Calculated properties

TiCr2 (Fd-3m) (-1.5% biaxial strain in the (001) plane) was studied in r2SCAN, where its volume per atom equals 13.1 A^3/atom. In the lab, unstrained TiCr2 (P63/mmc) shows a volume of 14.05 Å³/atom (diffraction).

Sc4FeRu3 (Im-3m) was studied in r2SCAN, where its volume per atom equals 16.5 A^3/atom.

Within TM, RbTl2NbSe4 (I-42m) is found to have a volume per atom of 31.1 A^3/atom.

Within HISS+SOC, SrLiSb (P-6m2) is found to have a volume per atom of 28.7 A^3/atom. As measured, SrLiSb (Pnma) has a volume of 27.29 Å³/atom (diffraction).

ZnPt2ScLa (I-4m2) (-3% biaxial strain in the (001) plane) was studied in HSE06, where its volume per atom equals 20.3 A^3/atom.

Within r2SCAN, BiZn3Ca3Sb2H3 (R3) is found to have a volume per atom of 20.0 A^3/atom.

InAgMg2Se4 (I-42m) was studied in LDA, where its volume per atom equals 25.9 A^3/atom.

V3NbTa (Cm) (at 3 GPa) was studied in HSE12s, where its volume per atom equals 14.9 A^3/atom.

HfScYMgO6 (R3) was studied in PBEsol, where its volume per atom equals 12.0 A^3/atom.

MgSrSi4 (P6/mmm) was studied in r2SCAN, where its volume per atom equals 19.6 A^3/atom.

RhBaSi3 (Fmm2) was studied in MACE-MPA-0 (machine-learned potential), where its volume per atom equals 19.8 A^3/atom.

Within PBEsol, ZrAgCu4 (F-43m) is found to have a volume per atom of 13.6 A^3/atom.

WTa4 (R-3m) was studied in HSE06, where its volume per atom equals 17.6 A^3/atom.

MgAg2GeSe4 (I-42m) was studied in r2SCAN, where its volume per atom equals 25.9 A^3/atom.

Within MACE-MPA-0 (machine-learned potential), MgBeZnSe3 (P3m1) is found to have a volume per atom of 22.7 A^3/atom.

Within LDA, Zr3Zn2O8 (C2/m) is found to have a volume per atom of 12.3 A^3/atom.

SnGe9 (R3m) was studied in HSE06, where its volume per atom equals 24.1 A^3/atom.

Within PBEsol+D3(BJ), CaS3 (Aea2) is found to have a volume per atom of 20.3 A^3/atom.

Within HSE06, Mg2Hg2Se3Te (P3m1) (+2% biaxial strain in the (0001) plane) is found to have a volume per atom of 30.3 A^3/atom.

Within rev-vdW-DF2, MoRe2S5Te (Cm) is found to have a volume per atom of 19.2 A^3/atom.

Within r2SCAN+D3(BJ), ScFBrI (R3m) is found to have a volume per atom of 23.2 A^3/atom.

Within PBEsol+SOC, IrKS2 (R3m) (+3% uniaxial strain along [0001]) is found to have a volume per atom of 20.1 A^3/atom.

Mo4TiNb (Cmm2) was studied in PET-OMAD-S (machine-learned potential), where its volume per atom equals 15.7 A^3/atom.

Within optB88-vdW, CuMoNbTi (F-43m) (+1% biaxial strain in the (001) plane) is found to have a volume per atom of 15.9 A^3/atom.